Calculated properties

With PET-MAD-S 1.6+D3(BJ) (machine-learned potential), we obtain for In₁₀P₈SbAs (Pm) a Debye temperature from elastic constants of 262.9 K.
Calculations on RbBiO₂ (R3̄m) with mBJ yield a theoretical Eg^dir of 2.634 eV.
Calculations on K₃Ta₂NbO₉ (P4/mmm) with DFT-PBE (remark: doubtful: it includes the strain energy of another functional's geometry) yield a ΔHf of -2.58 eV atom⁻¹.
Calculations on Co₃PtSi₄ (R3) (+3.6% [0001]/[11̄00] shear strain) with DFT-PBEsol yield a mean NN distance of 2.334 Å, a d_min(Pt–first shell) of 2.400 Å and a d_max from Pt to its first coordination shell of 2.826 Å.
With DFT-PBE, we obtain for B1 CsCl a V/N of 43.4 Å³ per atom. Measurements on it find a volume of 43.24 Å³/atom (diffraction).
With DFT-PBE, we obtain for IrMnCoSi (F4̄3m) a V/N of 12.6 Å³ per atom.
With DFT-PBEsol, we obtain for BiScO3 (P4mm) a unit-cell parameter a of 3.802 Å, a c-axis lattice parameter of 4.928 Å, a calculated density of 7.038 g cm⁻³, a mean NN distance of 2.057 Å, a d_min(Sc–first shell) of 1.932 Å and a d_max from Sc to its first coordination shell of 2.053 Å.
Calculations on TaNbP4 (Cm) (+1.5% uniaxial strain along [100], other dimensions held) with DFT-PBE yield a strain energy per atom of 4.061 meV/atom and a uniaxial stress σ (positive in tension) of 5.446 GPa.
Calculations on Sr₂Ti₂Sb₂OF₂ (I4/mmm) (biaxially strained by +1.5% in the (001) plane) with DFT-PBE yield a unit-cell parameter a of 4.173 Å, a c-axis lattice parameter of 20.94 Å, a calculated density of 5.176 g cm⁻³, a mean NN distance of 2.454 Å, a d_min(F–first shell) of 2.509 Å and a d_max from F to its first coordination shell of 2.509 Å. Experiment gives unstrained Sr2Ti2Sb2OF2 (I4/mmm) a = 4.109 Å.
With DFT-PBE, we obtain for InGa₃As₂Sb₂ (Cmm2) a wavenumber of the lowest-lying optical phonon at the Brillouin zone centre (negative if imaginary) of 50.35 1/cm.
Calculations on Cs₂MgCoF₆ (P4/mmm) with DFT (r2SCAN) yield a theoretical lowest unoccupied minus highest occupied band energy on the Brillouin-zone sampling grid (can exceed the band gap, 0 if smaller than 0.1 eV) of 1.45 eV.
Calculations on HgTl₂Te₄ (I4̄) with DFT (r2SCAN) yield a ΔHf of -0.16 eV atom⁻¹.